DFT results

Experiment gives LaGaTe3 (hexagonal) a density of 6.41 g/cm³ (X-ray density). According to r²SCAN+rVV10, LaGaTe3 (Pnma, No. 62) has a ρ of 6.84 g/cm3, an E_compound − E_competing phases of 101 meV per atom, an E_coh per atom of 4.00 eV/atom and a density of states at the Fermi level of 0.26 per eV per atom. According to DFT (r2SCAN), BaSnSb2S6 (P6_3/mmc, No. 194) has an atomic volume of 27.8 Å³ per atom. According to DFT (r2SCAN), ZrMnGe (Pnma, No. 62) has an enthalpy of formation of -0.71 eV/atom. At the r²SCAN+rVV10 level, Ge2WSe7 (C2/m, No. 12) shows a magnetic moment per atom of 0.00 Bohr magnetons per atom. At the r²SCAN+rVV10 level, Mg2WSe5 (P1, No. 1) shows a magnetic moment per atom of 0.00 Bohr magnetons per atom. According to r²SCAN+rVV10, BiScSe3 (R-3) has an enthalpy of formation of -1.13 eV/atom. At the r²SCAN+U level, Sr2NiO4 (I4/mmm, No. 139) shows a magnetic moment per atom of 0.00 Bohr magnetons per atom. According to r²SCAN+rVV10, TiRuTeO7 (P2_1/c, No. 14) has an enthalpy of formation of -1.71 eV/atom. According to DFT (r2SCAN), the (100) surface of Li6NI3 (Fm-3m) (remark: perhaps lowered by a distortion) has a surface energy σ of 0.18 J/m². At the DFT (r2SCAN) level, GdTaN2 (P63/mmc) shows an atomic volume of 12.3 Å³ per atom. According to DFT (r2SCAN), Ge3WN4 (P-3m1) has an atomic volume of 12.7 Å³ per atom. At the r²SCAN+rVV10 level, IrAsS3 (P2_1/c, No. 14) shows an atomic volume of 20.7 Å³ per atom. At the DFT (r2SCAN) level, a (0001) slab of LaGaAl (P6_3/mmc, No. 194) shows a surface energy σ of 1.32 J/m². When DyFeO3 (Pnma) is measured, the band gap is 2.1 eV (nanostructure). At the hybrid DFT (HSE06) level, DyFeO3 (Pnma, No. 62) (remark: 4f levels left out) shows a theoretical bandgap energy of 3.62 eV. At the r²SCAN+U level, Bi2FeO5 (P2_1, No. 4) shows a G-modulus of 40 GPa and an elastic modulus of 95 GPa. At the r²SCAN+U level, TiV2O4 (P-3m1) shows an enthalpy of formation of -2.57 eV/atom. At the hybrid DFT (HSE06) level, Co2TaO5 (P-1, No. 2) shows a theoretical bandgap energy of 3.00 eV. According to DFT (r2SCAN), KSrHfNbO6 (F-43m, No. 216) has an atomic volume of 13.4 Å³ per atom. According to DFT (r2SCAN), RbBaNbO4 (Pnma, No. 62) has a ρ of 4.67 g/cm3, an E_compound − E_competing phases of -5 meV per atom and an E_coh per atom of 5.80 eV/atom. At the r²SCAN+rVV10 level, YCu3Sb3 (P6_3/mmc, No. 194) shows an atomic volume of 21.9 Å³ per atom. According to DFT (r2SCAN), a (10-17) slab of Ba3Ir2O9 (R-3m, No. 166) has a surface energy σ of 0.69 J/m². At the DFT (r2SCAN) level, MgSnN2 (R-3m, No. 166) shows an enthalpy of formation of -0.43 eV/atom. In the lab, Nb2O5 (C2/c) shows a volume of 11.91 Å³/atom (diffraction). At the DFT (r2SCAN) level, Nb2O5 (Pbam, No. 55) (nonmagnetic calculation) shows an atomic volume of 12.3 Å³ per atom. According to DFT (r2SCAN), BeB2C2 (Pmmn) has a ρ of 2.33 g/cm3, an E_compound − E_competing phases of 12 meV per atom and an E_coh per atom of 6.43 eV/atom.